Calculated properties

## TiZrSi2 in Pmn2_1
PET-OMAD-S (machine-learned potential) results
remark: without LO-TO splitting
highest Γ-point phonon frequency: 427 1/cm

## LiH in Fm-3m
PET-OMAD-S (machine-learned potential) results
volume per atom: 7.8 Å³/atom
experiment: volume 8.16 Å³/atom (diffraction)

## AuAg3Cs4O4 in Fmm2
r²SCAN+rVV10 results
transverse elastic wave velocity in the polycrystal: 1.310 km s⁻¹
θD from the mean sound velocity: 147.4 K

## TiSSe in P3m1, atomically thin sheet, 1L
r2SCAN meta-GGA results
electron work function: 5.52 eV

## AlGaInN3 in P3m1, neutral missing In atom (VIn) (site 2 of 2), pure-element reservoirs, 36-atom supercell
PET-OMat-S (machine-learned potential) results
formation energy E_f: 5.46 eV

## TiO2 in Imma, Er substituting for Ti, under +3% of biaxial strain in the (100) plane, 1 in 10
r2SCAN meta-GGA results
net spin magnetic moment per cell: 4 μB
highest spin magnetic moment among all atomic sites: 3.287 μB

## PdTiGe in P-62m, Sn atom occupying a Ge lattice site (SnGe) (next to 6 Pd and 3 Ti), 1/9 substitution
DFT (PBEsol) results
substitutional energy: 0.85 eV

## zinc-blende GaSb (110) in F-43m, d_slab = 4.3 Å
DFT-LDA results
specific surface energy: 0.54 J/m2

## HfTiGe2 in Amm2, (010) surface, 3.8 Å film
DFT-LDA results
electronic density of states near the Fermi level (within about 0.2 eV): 1.155 states/eV per atom

## CaSrBr2Cl2 in R3m
DFT (PBE) results
mh* (harmonic average over directions): 0.979 m0

## Sn2S2SeTe in P3m1, under -0.75% of biaxial strain in the (0001) plane (on the ordered crystal's own axes)
r²SCAN+rVV10 results
electronic density of states near the Fermi level (within about 0.4 eV): 0.233 states/eV per atom

## AlTi3C in R-3m, P atom occupying a C lattice site (PC), 1/7 substitution
r2SCAN meta-GGA results
substitutional energy: 1.71 eV